We ran hybrid DFT (HSE06) on tetragonal Br5ClHfRb2 in I4mm, #107 and found that its a is 7.690 Å and its unit cell dimension c is 10.73 Å.
When the Ag(Rh) defect (8-fold site) in tetragonal NiRh3Zn4 in P4/mmm, #123 (1 in 12) is calculated with DFT (r2SCAN), the substitution energy E_sub is 0.26 eV.
We ran DFT (r2SCAN) on hexagonal GaPt2Ti in P63/mmc, #194 and found that its average volume per atom is 16.0 Å3/atom.
We ran DFT (r2SCAN) on the La(Sr) defect in cubic AgMgSr2 in Fm-3m, #225 (1 in 16) and found that its a is 8.069 Å, its avg. dopant–NN distance (8 neighbors) is 3.366 Å and its volumetric strain based on volume per atom is -0.783 %.
When a (100)-oriented tetragonal Al3BaZn surface in I-4m2, #119 (13.4 Å film) is calculated with DFT (r2SCAN) (remark: doubtful: the k-mesh, or the interpolation on it, may be too coarse), the electronic density of states near the Fermi level (within about 0.2 eV) is 0.425 states/eV per atom.
We ran hybrid DFT (HSE06) on a (11-20)-oriented trigonal FeO6RuSr surface in P312, #149 (10.1 Å film) and found that its total magnetic moment per atom is 0.44 μ_B/atom.
When Bi substituting for Hf in SrHfO3 in Pnma (1 in 8) is calculated with HSE12 (remark: doubtful: the moment doesn't fit the electron count, so bands are partly filled on this k-mesh), the computed widest band gap in the vicinity of the Fermi level is 2.474 eV, the computed gap between the highest occupied and lowest unoccupied levels is 0.000 eV, the total magnetization of the cell is 0.500 μB and the largest single-site spin moment (m_max) is 0.097 μB. As measured, SrHfO3 (Pnma) has a band gap of 6.1 eV (film, spectroscopic ellipsometry).
We ran PET-OMAD-S (machine-learned potential) on the (100) surface of BaRuZnP in P4/nmm (4.0 Å film) and found that its surface energy per unit area is 0.98 J/m2.
We ran vdW-DF3-opt1 on a (11-20)-oriented trigonal ordered AlAs0.5Sb0.5 surface in P3m1, #156 (10.4 Å film) and found that its ionization potential (IP) is 5.17 eV.
When SnGe2SiS8 in P-4 is calculated with DFT-PBEsol, the average volume per atom is 24.0 Å3/atom.
When a (111) film of YbPb3 (about 8 Å thick, with Pd for the outermost Pb) is calculated with hybrid DFT (HSE06) (remark: doubtful), the electronic density of states near the Fermi level (within about 0.2 eV) is 0.384 states/eV per atom.
When a (11-20)-oriented hexagonal MoN4TaW2 surface in P-6m2, #187 (7.1 Å film) is calculated with PET-OMat-S (machine-learned potential), the surface energy per unit area is 2.15 J/m2.
We ran DFT (LDA) on the (001) surface of TiV3 in Cmcm (8.4 Å film) and found that its electronic density of states near the Fermi level (within about 0.2 eV) is 1.602 states/eV per atom.
We ran DFT-PBEsol on corundum-type Mg4Ta2O9 in P-3c1 and found that its average volume per atom is 10.8 Å3/atom. Experiment gives it a volume of 10.82 Å³/atom (diffraction).
We ran DFT-PBEsol on the P(O) defect (next to 2 Ru) in tetragonal Ba2O6RuTi in P4/mmm, #123 (1 in 18) and found that its substitution energy E_sub is 4.42 eV.
When the K(i)[0] defect in trigonal H6K2NiPd in P-3m1, #164 (30-atom cell, from the pure elements) is calculated with DFT-PBEsol, the ΔEf is 0.82 eV.
When the As(Si) defect (5-fold site) in orthorhombic La2Pd4ScSi3 in C222, #21 (1 in 9) is calculated with SCAN+rVV10 (remark: doubtful: it includes the strain energy of another functional's geometry), the substitution energy E_sub is -0.38 eV.
We ran DFT (LDA) on ZrHfS3Se in Cm (remark: doubtful: it includes the strain energy of another functional's geometry) and found that its formation energy per atom is -1.74 eV/atom.
When a (001)-oriented monoclinic MgNa6Sn2 surface in C2/m, #12 (9.2 Å film) is calculated with DFT (r2SCAN), the E_vac − E_CBM is 2.61 eV.
We ran rev-vdW-DF2 on the (100) surface of Rh5Ge2Si in Pbam (8.1 Å film) (remark: doubtful: it includes the strain energy of another functional's geometry) and found that its surface energy per unit area is 1.84 J/m2.
We ran DFT-PBEsol on a neutral Y-on-Sb antisite in YGa2Sb in P4/mmm (32-atom cell, from the pure elements) and found that its ΔEf is 0.61 eV.
When a (11-20)-oriented trigonal CN3Nb3Zr surface in P3m1, #156 (7.6 Å film) is calculated with MS-B86bl, the electronic density of states near the Fermi level (within about 0.2 eV) is 0.589 states/eV per atom.
We ran hybrid DFT (HSE06) on the Co(Ir) defect in tetragonal Ir2TaZr in P4/mmm, #123 (1 in 16) and found that its substitution energy E_sub is 1.75 eV.
When the (110) surface of IrRhAl2 in Fm-3m (4.2 Å film) is calculated with DFT (r2SCAN), the surface energy per unit area is 2.26 J/m2.
When Y2Pt3PdGe4 in C222 is calculated with DFT (r2SCAN), the electronic density of states near the Fermi level (within about 0.4 eV) is 0.444 states/eV per atom.
We ran DFT-PBEsol on the V(Ir)[0] defect in tetragonal IrSc4Zn3 in P4/mmm, #123 (32-atom cell) and found that its electronic density of states near the Fermi level (within about 0.4 eV) is 0.692 states/eV per atom.
We ran hybrid DFT (HSE06) on a neutral Hf vacancy in HfTaW2Si2 in Fmm2 (36-atom cell, from the pure elements) (remark: doubtful: it includes the strain energy of another functional's geometry) and found that its ΔEf is 2.50 eV.
We ran DFT (LDA) on monoclinic Ge5Se6 in C2/m, #12 and found that its electronic density of states near the Fermi level (within about 0.4 eV) is 0.419 states/eV per atom.
We ran DFT (r2SCAN) on Fe substituting for Al in MgAl2O4 spinel in Fd-3m (1 in 16) and found that its substitution energy E_sub is 4.66 eV.
When the N(O) defect (next to 1 Hf and 2 V) in orthorhombic HfO10TiV4 in Amm2, #38 (1 in 30) is calculated with DFT (r2SCAN), the substitution energy E_sub is 3.25 eV.
We ran PET-OMat-S (machine-learned potential) on a (100)-oriented tetragonal Au2Si2Tb surface in I4/mmm, #139 (6.4 Å film) and found that its surface energy per unit area is 1.07 J/m2.
When a (100)-oriented orthorhombic OZn surface in Pnma, #62 (19.8 Å film) is calculated with MACE-MPA-0 (machine-learned potential), the surface energy per unit area is 0.65 J/m2.